Computed values

- monoclinic La6As2SbBi2P (No. 12): TM (remark: doubtful: it includes the strain energy of another functional's geometry) formation energy -1.3 eV/atom
- cubic lithium hexafluoroniobate (No. 225): SevenNet-l3i5+D3(BJ) (machine-learned potential) formation energy -3.1 eV/atom
- orthorhombic AlSnCu (No. 46): DFT (PBEsol) formation energy 0.0 eV/atom
- orthorhombic Ta2Mo3W (No. 65): r2SCAN-L formation energy -0.2 eV/atom
- Nb5Pt3 (Cmmm): optB88-vdW formation energy -0.5 eV/atom
- HfMoCN (Pmn21): BEEF-vdW formation energy -0.5 eV/atom
- cubic Ba2ZrTaO6 (No. 225): DFT (PBEsol) formation energy -3.2 eV/atom
- tetragonal PrFeSi (No. 129): SevenNet-0 (machine-learned potential) formation energy -0.6 eV/atom
- tetragonal YPt2Zn (No. 123): PET-OMat-S (machine-learned potential) formation energy -0.8 eV/atom
- AuAg2Sn (P4/mmm): N12 formation energy -0.1 eV/atom
- trigonal Ru3P2 (No. 164): RPA@r2SCAN formation energy -0.4 eV/atom
- A15 Mo3Ga (Pm-3n): r2SCAN meta-GGA formation energy -0.2 eV/atom [expt.: formation enthalpy -66.4 kJ/mol, or -0.172 eV/atom (powder, high-temperature direct synthesis calorimetry)]
- trigonal YGa4AlAs6 (No. 156): r2SCAN meta-GGA formation energy -0.6 eV/atom
- monoclinic LaYSc2Au4In4 (No. 12): DFT (PBEsol) formation energy -0.7 eV/atom
- rhombohedral Ga8PAs5Sb2 (No. 160): r2SCAN meta-GGA formation energy -0.4 eV/atom
- monoclinic Sb4Se4I3Cl (No. 8): MACE-MPA-0+D3(BJ) (machine-learned potential) formation energy -0.5 eV/atom
- cubic Rb2LiAlCl6 (No. 225): HSE06 hybrid DFT formation energy -1.9 eV/atom
- rhombohedral Mg2SeTe (No. 166): HSE06 hybrid DFT formation energy -1.2 eV/atom
- Pt4S2Se5Te (P3m1): r2SCAN+D3(BJ) formation energy -0.4 eV/atom
- InCu3S2 (C2/m): r2SCAN+rVV10 formation energy -0.3 eV/atom
- NaRb2TlBr6 (R-3): DFT (PBEsol) formation energy -1.3 eV/atom
- trigonal CsAg2ScP2O8 (No. 164): SevenNet-l3i5 (machine-learned potential) formation energy -2.0 eV/atom
- monoclinic NaLa2RbTe4 (No. 10): MACE-MPA-0 (machine-learned potential) formation energy -1.5 eV/atom
- CuInSn (R-3m): GAM formation energy 0.1 eV/atom
- trigonal SrRuIrSe6 (No. 149): DFT (PBEsol) formation energy -0.5 eV/atom
- tetragonal Sc4SiGeS2 (No. 119): SCAN+rVV10 formation energy -1.5 eV/atom
- trigonal Bi3SbTe4I4 (No. 156): rVV10 formation energy -0.5 eV/atom
- NbSi (Pnma): rev-vdW-DF2 (remark: doubtful: it includes the strain energy of another functional's geometry) formation energy -0.5 eV/atom
- trigonal silver aluminum disulfide (No. 156): HSE06 hybrid DFT formation energy -0.8 eV/atom
- orthorhombic Mg2ZrIn5 (No. 21): r2SCAN+SOC (remark: doubtful: it includes the strain energy of another functional's geometry) formation energy -0.1 eV/atom
- orthorhombic CaLa2AgAl3Ge2 (No. 38): rev-vdW-DF2 formation energy -0.6 eV/atom
- orthorhombic CsNa2H3 (No. 71): r2SCAN+D3(BJ) formation energy -0.3 eV/atom